alpha-dilithium oxide, at 8 GPa by GW (G₀W₀@LDA) => calculated minimum direct energy gap 9.026 eV
Na4AgF3Br2 [Immm, No. 71], +2% strain applied along the [010] axis by PBE0+D4 => calculated minimum direct energy gap 3.688 eV
Be2PI [P3m1], on the lattice of Be2AsI by PBE+D3(BJ) => calculated minimum direct energy gap 2.468 eV
CsNbWO6 [Imma, No. 74] by HSE06@PBE => calculated minimum direct energy gap 4.678 eV
TiGeSi2N4O2 [P1, No. 1], uniaxial ε_[010] = +2%, ε⊥ = 0 by PBEsol => calculated minimum direct energy gap 2.664 eV
Mg3PSb [P3m1, No. 156] by PBE0@PBE => calculated minimum direct energy gap 1.994 eV
LiCaSb [P4/nmm, No. 129], (001) in-plane biaxial strain of +3% by WC => calculated minimum direct energy gap 0.872 eV
Ba3ZrSn2O9 [P4/mmm], +0.5% uniaxial strain along [001] by HSE06@PBE => calculated minimum direct energy gap 3.404 eV
cubic ScLaO3 by revPBE => calculated minimum direct energy gap 2.878 eV [experiment: ScLaO3 (Pnma): band gap 6.0 eV (onset of optical conductivity)]
zirconium nitride iodide [R-3m, No. 166] by LDA => calculated minimum direct energy gap 1.688 eV
ordered CsTa0.5Nb0.5O3 [Pmm2, No. 25] by HSE06@PBE => calculated minimum direct energy gap 4.283 eV
ZrSnS4 [P2/m], at 1 GPa by HSE06 => calculated minimum direct energy gap 1.209 eV
Hf2N2O [Cmc2_1, No. 36] by B3LYP => calculated minimum direct energy gap 4.906 eV
rock-salt indium mononitride, using the ZrN cell parameters by AM05 => calculated minimum direct energy gap 1.541 eV [experiment: unstrained InN (P63mc): band gap 0.72 eV]
ordered Sn0.25Ge0.75O2 [Cmmm, No. 65] by HSE06@PBE => calculated minimum direct energy gap 2.972 eV
SnSiO4 [C2], at 4 GPa by HSE06 => calculated minimum direct energy gap 4.689 eV
SiGe [R-3m], +1.5% uniaxial strain along [0001] by revPBE => calculated minimum direct energy gap 1.071 eV
In5Ga3Se5S3 [Pm], +1% biaxial strain in the (001) plane by HSE06@PBE => calculated minimum direct energy gap 1.174 eV
Sb4S3Te3, sheet, +2% biaxial strain in its plane by PBE+D3(BJ) => calculated minimum direct energy gap 1.031 eV
SnSi2Ge3 [Imm2, No. 44], -1% strain applied along the [001] axis by HSE06@PBE => calculated minimum direct energy gap 1.158 eV
ordered Mg0.6Zn0.4O [I4/mmm, No. 139] by r2SCANh => calculated minimum direct energy gap 4.785 eV
Sn2GeTe3 [P-3m1, No. 164] by r2SCAN => calculated minimum direct energy gap 0.222 eV
ordered Ge1.5Si1.5N4 [R3, No. 146], (10-10) plane strained biaxially by +2%, remaining dimensions unchanged by PBEsol => calculated minimum direct energy gap 2.646 eV
Ge2N2O [Cmc2_1, No. 36], (001) plane strained biaxially by +1%, remaining dimensions unchanged by PBE0@PBE => calculated minimum direct energy gap 4.965 eV
trimagnesium diphosphide [Pn-3m, No. 224], using the Mg3As2 cell parameters by HSE06@PBE => calculated minimum direct energy gap 1.796 eV [experiment: unstrained Mg3P2 (Ia-3): band gap 1.6 eV (approximate value)]
tetragonal yttrium oxide chloride [P4/nmm, No. 129] by rev-vdW-DF2 => calculated minimum direct energy gap 5.120 eV
Ga2AlSb3 [I-4m2], +0.75% shear strain between [110] and [001] by HSE06@PBE => calculated minimum direct energy gap 0.699 eV
K2NiAs2 [Cmcm] by HSE06 (remark: doubtful: the step to a band edge, which was taken from another method's bands, may not hold here) => calculated minimum direct energy gap 1.396 eV
Te3MoO12 [R-3, No. 148], (0001) in-plane biaxial strain of +1% by HSE06@PBE => calculated minimum direct energy gap 3.091 eV
PbBrI [R3m, No. 160], (0001) plane strained biaxially by +2.4%, remaining dimensions unchanged by LDA => calculated minimum direct energy gap 2.259 eV
scandium(III) nitride [P6_3mc, No. 186], using the GaN cell parameters by PBE0 => calculated minimum direct energy gap 5.110 eV [experiment: unstrained ScN (rock-salt, Fm-3m): smallest direct gap 2.1 eV]
carbon dioxide [P3_221, No. 154] by PBE => calculated minimum direct energy gap 6.234 eV